How well do first-principles methods describe MoNi4 (I4/m)?

Resistivity at 300 K. Calculations give 33.56 μΩ cm with r²SCAN and 31.92 μΩ cm with GGA-PBEsol. Experiment gives 48 μΩ cm (298 K).

Band gap. Calculations give 0.00 eV with TM, 0.00 eV with HISS, 0.00 eV with r²SCAN, 0.00 eV with mBEEF, 0.00 eV with optB86b-vdW, 0.00 eV with LDA, 0.00 eV with HISS+SOC, 0.00 eV with r2SCAN+rVV10, 0.00 eV with rMS-RPBEl, 0.00 eV with GGA-PBEsol, 0.00 eV with optB88-vdW, 0.00 eV with GGA-PBE, 0.00 eV with PBEsol+DMFT and 0.00 eV with HSE. Experiment gives 0 eV (metallic, no gap).

Lattice constant c. Calculations give 3.521 Å with r²SCAN, 3.558 Å with GGA-PBE and 3.511 Å with GGA-PBEsol. Experiment gives 3.592 Å (β, tetragonal).